At the r²SCAN level, Eu-123 (Ba2EuCu3O6) shows an enthalpy of formation of -2.00 eV per atom. At the HSE06 level, BeAlBO4 (space group R3, No. 146) shows a calculated direct band gap of 7.80 eV, a mass per unit volume of 3.08 g/cm3 and a signed distance to the hull of all other phases (positive above) of 33 meV/atom. According to r2SCAN+rVV10, BaC2 (space group C2/c) has a K_0 of 43 GPa. According to a test of r2SCAN's magnetic order (no splitting calculated), Ca2CrRuO6 (space group P21/c, No. 14) has a mean AM spin splitting at the HSE06 level of 0.000 eV. According to r²SCAN, Na2Zn3O4 (space group C2/m) has a K_0 of 87 GPa. At the r²SCAN level, LaScS3 (space group Pnma, No. 62) shows a calculated band gap E_g of 2.06 eV. At the r²SCAN level, Gd6PdAl3 (space group Immm, No. 71) shows an enthalpy of formation of -0.41 eV per atom. According to DFT (HSE06), CdMnO2 (space group I-42d) (start: HSE06) has a HSE06 starting-point band gap for G0W0 of 1.03 eV. According to r2SCANh, LiGaS2 (space group I-42d, No. 122) has an atomic volume of 20.0 Å^3/atom. Experimentally, LiGaS2 (Pna21) has a volume of 20.01 Å³/atom (diffraction). At the r²SCAN level, CsK2FeH6 (space group I4/mmm) shows a magnetic moment of 0.00 μB/atom. At the r2SCAN, harmonic level, SiN (space group Cmc21, No. 36) shows a r2SCAN frequency of the lowest optical mode at Γ (negative values denote imaginary frequencies) of 243 cm^-1, a highest optical phonon frequency at the Gamma point calculated with r2SCAN without LO/TO splitting of 967 cm^-1, a softest cell-doubling zone-boundary phonon in r2SCAN (imaginary frequencies given as negative) of 92 cm^-1, a max. imag. phonon freq. (r2SCAN, listed as negative, 0 if none) of 0 cm^-1, a phonon cutoff frequency from r2SCAN of 1092 cm^-1 and an average phonon frequency ⟨ω⟩ calculated with r2SCAN of 570 cm^-1. According to r²SCAN, BaNb2O6 (space group P63/m, No. 176) has a mass per unit volume of 4.94 g/cm3, a signed distance to the hull of all other phases (positive above) of 9 meV/atom and a cohesive energy E_c of 6.66 eV per atom. In experiments on BaNb2O6 (orthorhombic), the density is 5.44 g/cm³ (298 K). According to r²SCAN, CaAl2ThO6 (space group R32, No. 155) has a magnetic moment of 0.00 μB/atom. According to r2SCAN+D4, HgIBr (space group Pca21, No. 29) has an enthalpy of formation of -0.45 eV per atom. According to r2SCAN+U, LiFeAlF6 (space group C2) has a mass per unit volume of 3.65 g/cm3 and a signed distance to the hull of all other phases (positive above) of 2 meV/atom. According to r²SCAN, RbGa3S5 (space group I212121, No. 24) has a mass per unit volume of 3.57 g/cm3 and a cohesive energy E_c of 3.68 eV per atom. At the r2SCAN+rVV10 level, Cu2Mn3Te4 (space group P-42m) shows a maximum local moment m_max of 4.27 Bohr magnetons, a spontaneous magnetization of 0.00 T and an energy by which FM order is favored over the best competing order of -231 meV per magnetic atom. At the r²SCAN level, ThCl4 (space group I41/a, No. 88) shows a mass per unit volume of 4.54 g/cm3, a signed distance to the hull of all other phases (positive above) of -431 meV/atom and a cohesive energy E_c of 4.75 eV per atom. As measured, it has a density of 4.64 g/cm³ (tetragonal). As measured, ThCl4 (I41/amd) has a cohesive energy of 4.75 eV per atom (heats of formation). At the an optimally tuned hybrid (PBE-based) level, K2SO3 (space group P-3m1, No. 164) shows a calculated band gap indirectness (E_dir − E_g) from the optimally tuned hybrid of 0.18 eV, a SR exact-exchange weight from optimal tuning of 40.1 % and a spread Ω of the Wannier function used in the optimal tuning of 2.77 Å². According to r2SCAN+U+rVV10, MnNbI6 (space group C2, No. 5) has a maximum local moment m_max of 4.60 Bohr magnetons, a spontaneous magnetization of 0.24 T and an energy by which FM order is favored over the best competing order of 1 meV per magnetic atom. According to r2SCAN+U+rVV10, WNCl2 (space group Imm2) has an atomic volume of 20.1 Å^3/atom. According to r2SCAN+rVV10, Cs5AuBi2 (space group I4/mcm, No. 140) has a magnetic moment of 0.00 μB/atom. According to r²SCAN, KFeF4 (space group R-3m, No. 166) has a mass per unit volume of 3.00 g/cm3 and a cohesive energy E_c of 4.25 eV per atom. At the r2SCAN+rVV10 level, Rb2AgAuI6 (space group I4/mmm) shows a mass per unit volume of 5.18 g/cm3, a signed distance to the hull of all other phases (positive above) of 15 meV/atom and a cohesive energy E_c of 2.51 eV per atom. According to HSE06, Pb2ZnF6 (space group I4/mmm, No. 139) has an enthalpy of formation of -2.39 eV per atom. At the r2SCAN+rVV10 level, MgAl2H8 (space group P2, No. 3) shows an atomic volume of 9.0 Å^3/atom. According to r²SCAN, NiV3S6 (space group C2/c, No. 15) has an enthalpy of formation of -1.01 eV per atom. According to r²SCAN, Li3MnCu2 (space group Pmmn, No. 59) has a maximum local moment m_max of 3.94 Bohr magnetons, a spontaneous magnetization of 0.00 T, an absolute value of the spin polarization at E_F of 0.0 % and an energy by which FM order is favored over the best competing order of -24.9 meV per magnetic atom. According to r²SCAN, Cu3Co4MnO12 (space group Im-3, No. 204) has a mass per unit volume of 6.43 g/cm3, a cohesive energy E_c of 4.47 eV per atom and a N(E_F) of 0.396 per eV per atom. According to r²SCAN, TaBeP (space group Pnma, No. 62) has an enthalpy of formation of -0.47 eV per atom. At the r²SCAN level, Zr2Ni2H (space group Pm) shows an enthalpy of formation of -0.45 eV per atom. According to r²SCAN, Fe2Ir (space group P-3m1, No. 164) has a mass per unit volume of 12.91 g/cm3, a signed distance to the hull of all other phases (positive above) of 5 meV/atom, a cohesive energy E_c of 5.66 eV per atom and a N(E_F) of 0.30 per eV per atom.